{"compound": "CaPbAl4S8", "space_group": "P422", "method": "PBE", "density [g/cm^3]": 3.151, "average nearest-neighbor distance [Å]": 2.388, "unit-cell edge length a [Å]": 7.363, "unit-cell edge length c [Å]": 5.946, "average distance from the S site to its 2 nearest neighbors [Å]": 2.276}
{"compound": "MoTaW2", "space_group": "P4/mmm, #123", "system": "at the lattice parameters of TiTaW2", "method": "MS2", "DOS near EF (about ±0.2 eV) [states/eV per atom]": 0.366, "Fermi-surface average of vF [10⁵ m/s]": 8.009}
{"compound": "RuBiFe2O6", "space_group": "R3", "method": "PW91", "remark": "doubtful", "magnetization M [μB per atom]": 0.10}
{"compound": "BaSrP4O12", "space_group": "P2/m, #10", "system": "+1.5% [100]/[010] shear strain", "method": "HSE06@PBE", "calculated min. direct gap [eV]": 7.115}
{"compound": "Hg2TeO3", "space_group": "Pma2", "system": "at 2 GPa", "method": "HSE06@PBE", "remark": "doubtful: the step to a band edge, which was taken from another method's bands, may not hold here", "calculated min. direct gap [eV]": 2.558}
{"compound": "LaYO3", "space_group": "P3m1", "method": "PBEsol", "cell volume per atom [A^3/atom]": 14.6}
{"compound": "Zn2Ga3AlO8", "space_group": "R-3m", "system": "+0.75% biaxial strain in the (0001) plane", "method": "HSE06@PBE", "calculated bandgap [eV]": 4.57}
{"compound": "NiSi", "space_group": "Pmmn, #59", "system": "-0.75% [100] uniaxial strain", "method": "LDA", "cell volume per atom [A^3/atom]": 10.9, "observed": "unstrained NiSi (Pnma): volume 12.15 Å³/atom (diffraction)"}
{"compound": "wurtzite InP", "system": "+1.5% [0001] uniaxial strain", "method": "Vashishta (force field)", "softest optical mode frequency at q = 0 (negative if unstable) [1/cm]": 77.12}
{"compound": "BaSrZr2O6", "space_group": "P4/mmm, #123", "method": "SCAN", "remark": "doubtful: it includes the strain energy of another functional's geometry", "E_form [eV/atom]": -3.66}
{"compound": "Pb6CdZnSe8", "space_group": "P2/m, #10", "system": "(001) in-plane biaxial strain of +3%", "method": "PBE", "longest Zn bond length in the first coordination shell [Å]": 2.410, "out-of-plane strain ε⊥ for the (001) orientation [%]": -1.492}
{"compound": "WGeSi", "space_group": "Cm, #8", "system": "+1% [010] uniaxial strain", "method": "MACE-MPA-0 (machine-learned potential)", "E_strained − E_unstrained [meV/atom]": 2.061, "uniaxial stress (+ tensile, − compressive) [GPa]": 4.539}
{"compound": "Hf2S3Se", "space_group": "P3m1", "method": "PBE+D3(BJ)", "density [g/cm^3]": 6.543, "average nearest-neighbor distance [Å]": 2.558, "unit-cell edge length a [Å]": 3.630, "unit-cell edge length c [Å]": 23.66, "average distance from the Hf site to its 6 nearest neighbors [Å]": 2.569}
{"compound": "Rh2Cu", "space_group": "I4/mcm, #140", "method": "MACE-MPA-0 (machine-learned potential)", "cell volume per atom [A^3/atom]": 13.7}
{"compound": "body-centered cubic Al", "method": "MACE-MPA-0 (machine-learned potential)", "cell volume per atom [A^3/atom]": 16.8, "observed": "Al (Fm-3m): volume 16.60 Å³/atom (diffraction)"}
{"compound": "Fe3Pt2", "space_group": "P4/mmm", "system": "no spin", "method": "LDA", "remark": "doubtful: it includes the strain energy of another functional's geometry", "total energy with respect to the ferromagnetically initialised solution [meV per Fe atom]": 235.7}
{"compound": "HgCdSTe", "space_group": "R3m, #160", "method": "SevenNet-0 (machine-learned potential)", "softest optical mode frequency at q = 0 (negative if unstable) [1/cm]": 29.46}
{"compound": "Ag2Cu2Al", "space_group": "I4mm, #107", "system": "(001) in-plane biaxial strain of -0.8%", "method": "PBEsol", "unit-cell edge length a [Å]": 2.957, "unit-cell edge length c [Å]": 16.14, "density [g/cm^3]": 8.701, "average nearest-neighbor distance [Å]": 2.568, "shortest Ag nearest-neighbour distance [Å]": 2.655, "longest Ag bond length in the first coordination shell [Å]": 3.145}
{"compound": "Al2ScInN4", "space_group": "P2/m, #10", "system": "+2.4% [001] uniaxial strain", "method": "SevenNet-l3i5+D3(BJ) (machine-learned potential)", "E_strained − E_unstrained [meV/atom]": 6.008, "uniaxial stress (+ tensile, − compressive) [GPa]": 7.899}
{"compound": "Ga3AlP4", "space_group": "Amm2, #38", "system": "(001) in-plane biaxial strain of +2%", "method": "PBE", "cell volume per atom [A^3/atom]": 21.3}
{"compound": "TaMoN2", "space_group": "P-6m2", "method": "PET-OMAD-S (machine-learned potential)", "remark": "without LO-TO splitting", "highest optical phonon frequency at Γ [1/cm]": 576}
{"compound": "Ac2ZnPb", "space_group": "Fm-3m, #225", "method": "PBEsol", "softest optical mode frequency at q = 0 (negative if unstable) [1/cm]": 81.37}
{"compound": "CoCuAl2", "space_group": "P4/mmm", "method": "SevenNet-0 (machine-learned potential)", "remark": "doubtful: it relaxed to a cell whose proportions differ from the given one's by over 8%", "bulk modulus K [GPa]": 152}
{"compound": "GeBi3SbS7", "space_group": "P3m1, #156", "method": "HSE06@PBE", "calculated bandgap [eV]": 0.97}